DFT results

2H-tungsten(IV) selenide by PET-OMAD-S+D3(BJ) (machine-learned potential) (remark: without LO-TO splitting) -> highest zone-center phonon frequency 313 cm-1; vs experimental value: highest zone-centre phonon = 310 cm⁻¹ (resonant Raman scattering)
tetragonal Ba-Y-Li-Ag compound Ba2Y2LiAg3 [I4mm] by HSE06 (remark: without LO-TO splitting) -> highest zone-center phonon frequency 288 cm-1
InCl2Br [C2/m] by rVV10 (remark: without LO-TO splitting) -> highest zone-center phonon frequency 263 cm-1
CaOs2Al3 [P4/mmm] by HSE06 (remark: without LO-TO splitting) -> highest zone-center phonon frequency 422 cm-1
hexagonal InGaO3, at 3 GPa by r2SCAN (remark: without LO-TO splitting) -> highest zone-center phonon frequency 690 cm-1
orthorhombic tin silicide (SnSi7) [Cmm2] by r2SCAN (remark: without LO-TO splitting) -> highest zone-center phonon frequency 519 cm-1
tetragonal Ti-Au compound Ti3Au [P4/mmm], +2% biaxial strain in the (001) plane, other dimensions held by HSE12s (remark: without LO-TO splitting) -> highest zone-center phonon frequency 253 cm-1
orthorhombic Zr3VCN [Imm2], on the lattice of Ti3VCN by PBEsol (remark: without LO-TO splitting) -> highest zone-center phonon frequency 873 cm-1
orthorhombic sodium metaborate [Cmc21], +3% uniaxial strain along [010], other dimensions held by PBEsol (remark: without LO-TO splitting) -> highest zone-center phonon frequency 1424 cm-1
LaAuSi [P63mc] by MACE-MPA-0 (machine-learned potential) (remark: doubtful; without LO-TO splitting) -> highest zone-center phonon frequency 237 cm-1
In2Ga5P6Sb [R3m] by PBEsol (remark: without LO-TO splitting) -> highest zone-center phonon frequency 368 cm-1
orthorhombic HgMg2ZnSeTe3 [Amm2] by PBEsol (remark: without LO-TO splitting) -> highest zone-center phonon frequency 281 cm-1
Na2CaHfTe4 [P2/m], -2.4% biaxial strain in the (001) plane by r2SCAN (remark: without LO-TO splitting) -> highest zone-center phonon frequency 220 cm-1
MgIr3 [Imm2], -0.75% biaxial strain in the (001) plane by r2SCAN (remark: without LO-TO splitting) -> highest zone-center phonon frequency 351 cm-1
CsRbLu2O4 [P-6m2] by MACE-MPA-0 (machine-learned potential) (remark: without LO-TO splitting) -> highest zone-center phonon frequency 500 cm-1
gamma′-Ni3Al [Pm-3m], +3.6% biaxial strain in the (110) plane by HISS (remark: without LO-TO splitting) -> highest zone-center phonon frequency 330 cm-1